Simulation summary

When CsMgSb in P4/nmm is calculated with PET-OMAD-S (machine-learned potential), the volume is 35.2 Å³ per atom. We ran Stillinger-Weber (force field) on ordered Cd0.75Zn0.25S0.125Se0.875 in P3m1 and found that its lowest optical phonon at the zone centre (negative if imaginary) is 26.13 cm⁻¹. When Hf2InN in P63/mmc is calculated with revTPSS, the density of states within about 0.2 eV of the Fermi level is 0.351 states/eV per atom. We ran DFT (PBEsol) on AgAl3As2Se2 in P-4m2 and found that its formation energy is -0.49 eV per atom. When AuCrS2 in R-3m (biaxial ε_∥ = +2%, (10-10) plane) is calculated with r²SCAN50, the net magnetic moment is 0.00 μB per atom. When LaCu4Zn2 in I4/mmm is calculated with r2SCAN meta-GGA, the density of states within about 0.2 eV of the Fermi level is 0.407 states/eV per atom. We ran r2SCAN meta-GGA on HfTi2InC in P4/mmm and found that its lowest optical phonon at the zone centre (negative if imaginary) is 122.3 cm⁻¹. When LiBSiS4 in I-4 is calculated with TASK, the hole mass (harmonic mean over directions) is 0.665 m_e. When wolframite-type MgMoO4 in P2/c (-3.6% biaxial strain in the (001) plane, other dimensions held) is calculated with DFT (PBEsol), the static dielectric constant is 14.8. As measured, unstrained MgMoO4 (C2/m) has a static permittivity of 7.07 (ceramic, at microwave frequency). When KNaCdSn in F-43m is calculated with r2SCAN meta-GGA, the density is 4.506 g/cm³, the mean distance to the nearest neighbour is 3.274 Å, the lattice constant a is 7.561 Å and the mean distance from the Cd site to its 8 nearest neighbours is 3.274 Å. When Y3N2 in R-3m is calculated with PET-OMat-S (machine-learned potential), the formation energy is -1.41 eV per atom. When InAsO4 in Cmmm is calculated with DFT (PBEsol), the volume is 11.1 Å³ per atom. When Cs2PdH4 in P42/mnm (+3.6% [001] uniaxial strain, lateral dimensions fixed) is calculated with DFT (PBEsol), the energy relative to the unstrained cell is 1.638 meV/atom and the uniaxial stress, positive in tension is 0.616 GPa. When wurtzite InAs in P63mc is calculated with DFT (PBEsol), the volume is 28.2 Å³ per atom. When InAs (F-43m) is measured, the volume is 27.79 Å³/atom (diffraction). We ran RPA@r²SCAN on cubic Li3Sb (remark: doubtful: it includes the strain energy of another functional's geometry) and found that its formation energy is -0.74 eV per atom. We ran r2SCAN meta-GGA on Cd3Ir2Ag in P4/mmm and found that its lowest optical phonon at the zone centre (negative if imaginary) is 74.17 cm⁻¹.